DFT results

Ba2SnGe (Amm2), biaxially strained by +2.25% in the (001) plane by MACE-MPA-0 (machine-learned potential) (remark: without LO-TO splitting) -> highest phonon wavenumber at q = 0 (without LO–TO splitting) 137 1/cm
HgTe (P42/mnm) by PBEsol (remark: without LO-TO splitting) -> highest phonon wavenumber at q = 0 (without LO–TO splitting) 138 1/cm; vs experiment: HgTe (zinc blende, F-43m): highest zone-centre phonon 116 cm⁻¹ (film, 1.5 K, resonant Raman scattering)
Cs2ZrCl6 (cesium zirconium chloride) (P-3m1), uniaxial strain ∥ [1-100]: +1.5%, transverse dimensions constant by HSE12+SOC (remark: without LO-TO splitting) -> highest phonon wavenumber at q = 0 (without LO–TO splitting) 322 1/cm
IrSnSe4 (C2/m) by HSE06+D3(BJ) (remark: without LO-TO splitting) -> highest phonon wavenumber at q = 0 (without LO–TO splitting) 231 1/cm
TiSiC2 (R3m) by PBEsol (remark: without LO-TO splitting) -> highest phonon wavenumber at q = 0 (without LO–TO splitting) 753 1/cm
Y2LuInO (P4/mmm), at 15 GPa by r²SCAN (remark: without LO-TO splitting) -> highest phonon wavenumber at q = 0 (without LO–TO splitting) 510 1/cm
AuAg2 (C2/m), biaxially strained by -1.5% in the (001) plane by EAM (force field) (remark: without LO-TO splitting) -> highest phonon wavenumber at q = 0 (without LO–TO splitting) 173 1/cm
SrPtSn (P4/nmm) by HSE06 (remark: without LO-TO splitting) -> highest phonon wavenumber at q = 0 (without LO–TO splitting) 150 1/cm